According to r²SCAN, Ba<sub>2</sub>La<sub>2</sub>Cu<sub>2</sub>Ti<sub>2</sub>O<sub>11</sub> in P4/mmm has a volume per atom of 13 Å3/atom.
At the r²SCAN level, the (131) facet of SrAg<sub>4</sub>Si<sub>2</sub> in Cmmm shows a vacuum work function of 4.0 eV.
At the PBEsol level, 9R-BaSiO<sub>3</sub> (temperature: 300) shows a PBEsol phonon thermal conductivity in the c direction at room temperature from the Boltzmann transport equation of 8.26 W/mK.
According to r²SCAN, reidite (ZrSiO4) in I41/a has a shear modulus μ of 115 GPa and a modulus of elasticity of 298 GPa. In experiments on ZrSiO4 (phase not stated), the shear modulus is 109 GPa (isotropic average) and the Young's modulus is 195 GPa (298 K).
According to HSE06, Cd5Se4S in I-4 has a calculated band gap E<sub>g</sub> of 1.6 eV.
At the r²SCAN level, the (130) surface of Hf2NbC3 in Immm shows a specific surface energy of 1.7 J/m^2.
According to r2SCAN+rVV10, Ag3PS4 in Pmn21 has a density of 4.80 g/cc, a formation energy with respect to competing phases of -16 meV per atom and a crystal binding energy relative to isolated atoms of 3.42 eV per atom.
According to r2SCAN+rVV10, SrAl2S4 in Cccm has a compression modulus of 43 GPa.
According to G₀W₀@r2SCAN, PtGeSe in Pca2<sub>1</sub> has a calculated G0W0 direct quasiparticle gap of 1.53 eV.
According to Boltzmann equation in the hybrid HSE06, GaAl<sub>2</sub>P<sub>3</sub> in P3m1 (temperature: 300) has a HSE06-BTE ⟨κ<sub>l</sub>⟩ at room temperature of 53.39 W/mK, a HSE06 lattice thermal conductivity along the least conductive direction at room temperature of 38.55 W/mK, a HSE06 anisotropy ratio (max/min) of the lattice thermal conductivity at room temperature of 1.58, a mean phonon Γ/ω (HSE06, 300 K) of 0.4 % and a proportion of lattice thermal conductivity due to interband phonon tunnelling at room temperature (Boltzmann transport, HSE06) of 0.30 %.
According to r²SCAN, the (110) facet of Zr<sub>4</sub>N in Cmce has a specific surface energy of 2.1 J/m^2.
According to HSE06, Mo2O3 in R-3c has a calculated direct band gap of 0.39 eV and a density of 7.42 g/cc.
At the r²SCAN level, La2SeS2 in P-3m1 shows a volume per atom of 28 Å3/atom.
At the HSE06 level, niningerite (MgS) shows a calculated direct band gap of 4.89 eV.
At the r2SCAN+rVV10 level, the rhombohedral Ca2AsBr (0001) surface in R-3m (remark: may be polar) shows a specific surface energy of 0.9 J/m^2.
According to Boltzmann equation in r2SCAN, with Hf's mass set to 91.2, alpha-NaFeO2-type SrHfN<sub>2</sub> (temperature: 300, mass of: Hf, mass: 91.2) has a Tr(κ<sub>ph</sub>)/3 at room temperature from the phonon Boltzmann equation at the r2SCAN level, with one atomic species assigned a different mass of 7.94 W/mK, a largest principal value of the r2SCAN BTE lattice thermal conductivity tensor at room temperature with the mass of one element artificially altered of 8.26 W/mK, a minimum over directions of the lattice thermal conductivity κ<sub>l</sub> at room temperature from r2SCAN Boltzmann transport with mass substitution on one element of 7.30 W/mK, a κ<sub>lat</sub> anisotropy ratio (max/min) at room temperature from the r2SCAN phonon BTE with mass substitution on a single element of 1.13, a mean phonon thermal conductivity of the isotopically pure crystal at room temperature from the Boltzmann transport equation in r2SCAN, with the mass of one element altered of 7.97 W/mK and an average frequency-normalised phonon broadening at room temperature from Boltzmann transport in r2SCAN with a modified mass for one element of 4.03 %.
According to G₀W₀@r2SCAN, Sb2Br9 in P-3m1 has a reduction in band dispersion at E<sub>F</sub> by G₀W₀ corrections to r²SCAN of -19 %, a r2SCAN+G0W0 occupied QP bandwidth of 4.12 eV and a Fermi-level renormalisation factor Z from single-shot GW on r²SCAN of 0.54.
According to r²SCAN, calcite-type FeBO<sub>3</sub> has a volume per atom of 9 Å3/atom. In experiments on it, the volume is 8.95 Å³/atom (diffraction).
According to Boltzmann equation in r2SCAN, with Sn's mass set to 28.1, Al<sub>2</sub>SnO<sub>5</sub> in P-1 (temperature: 300, grain: 20, mass of: Sn, mass: 28.1) has a κ<sub>l</sub>,avg (T = 300 K, grain size 20 nm, BTE/r2SCAN, mass of one species altered) of 4.60 W/mK.
At the Boltzmann equation in r2SCAN+rVV10 level, RuGa<sub>2</sub> in Fddd shows an off-diagonal fraction κ<sub>OD</sub>/κ<sub>L</sub> at room temperature (BTE, r2SCAN) of 3.12 %, a lattice thermal conductivity anisotropy ratio κ<sub>max</sub>/κ<sub>min</sub> at room temperature (BTE, r2SCAN) of 1.68, a smallest eigenvalue of the κ<sub>L</sub> tensor at room temperature (r2SCAN-BTE) of 6.74 W/mK, a r2SCAN BTE mode-averaged phonon linewidth normalized by frequency at room temperature of 1.03 % and a directionally averaged lattice thermal conductivity κ<sub>L</sub> at room temperature from the r2SCAN phonon BTE of 8.36 W/mK. As measured, RuGa2 (Fddd) has a thermal conductivity of 7 W/(m K) (polycrystal, 95% dense, 295 K, laser flash).
At the r²SCAN level, TiMoN2 in R-3m shows a compression modulus of 325 GPa.
According to r2SCAN+rVV10, Sn<sub>8</sub>Te<sub>7</sub>S in R3m (remark: without scattering by electrons; metallic, and in good metals electrons carry most of the heat; the lattice part leaves out scattering by electrons, so may be too high) has a BTE-calculated LTC along the a axis at room temperature using r2SCAN of 1.42 W/mK, a lattice thermal cond. κ<sub>latt</sub> ∥ b (T = 300 K, r2SCAN, Boltzmann eq.) of 1.42 W/mK, a c-axis lattice thermal conductivity at room temperature from the Boltzmann transport equation with r2SCAN of 1.46 W/mK, an isotropic average of the lattice thermal conductivity tensor at room temperature without isotopic disorder (phonon Boltzmann equation, r2SCAN meta-GGA) of 1.44 W/mK and a lattice contribution to the thermal conductivity at room temperature, maximized over direction (Boltzmann equation, r2SCAN functional) of 1.46 W/mK.
According to r²SCAN, the (11-20) surface of Sr6CdHf(BO3)6 in R-3 has an E<sub>vac</sub> − E<sub>VBM</sub> of 4.0 eV.
At the Boltzmann equation in the hybrid HSE06 level, BaSr<sub>2</sub>Y<sub>2</sub>Cu<sub>2</sub>PtO<sub>10</sub> in Cm shows a proportion of lattice thermal conductivity due to interband phonon tunnelling at room temperature (Boltzmann transport, HSE06) of 25.02 % and a phonon ⟨Γ/ω⟩ at room temperature (HSE06, BTE) of 3.98 %.
At the r²SCAN level, the (201) facet of MgSb<sub>2</sub>O<sub>6</sub> in P4<sub>2</sub>/mnm shows a specific surface energy of 1.6 J/m^2.
According to strained cells' levels (r2SCAN, without spin-orbit coupling), Cu<sub>2</sub>CdGeSe<sub>3</sub>S in Cm has a deformation potential constant for holes of 1.9 eV.
According to Boltzmann equation in the hybrid HSE06, Sn<sub>5</sub>Te<sub>6</sub> in C2/m (temperature: 300) (remark: without scattering by electrons; metallic, and in good metals electrons carry most of the heat; the lattice part leaves out scattering by electrons, so may be too high) has an average lattice thermal conductivity at room temperature (HSE06) of 1 W/mK, a min. principal κ<sub>L</sub> (300 K, BTE, HSE06) of 0.86 W/mK and an anisotropy factor κ<sub>lat</sub>(max)/κ<sub>lat</sub>(min) at room temperature from the BTE with the HSE06 hybrid functional of 1.51.
According to r²SCAN, Ta<sub>6</sub>RhAu in Pm-3 has a shear modulus μ of 104 GPa and a modulus of elasticity of 271 GPa.
At the r²SCAN level, the (11-1) facet of cryolite-type Na<sub>3</sub>InF<sub>6</sub> shows a specific surface energy of 0.5 J/m^2.
According to anisotropic Eliashberg theory in r2SCAN, Sc<sub>2</sub>ZrN<sub>2</sub> in Immm has a T<sub>c</sub> (anisotropic Eliashberg, r2SCAN, any SOC correction included) of 0.9 K.
According to rev-vdW-DF2, GeSbSe in C2/m has a net spin moment of 0.0 Bohr magnetons per atom.
At the r²SCAN level, the (001) facet of Ca<sub>2</sub>ZnGe<sub>2</sub>O<sub>7</sub> in P-42<sub>1</sub>m shows a specific surface energy of 1.0 J/m^2.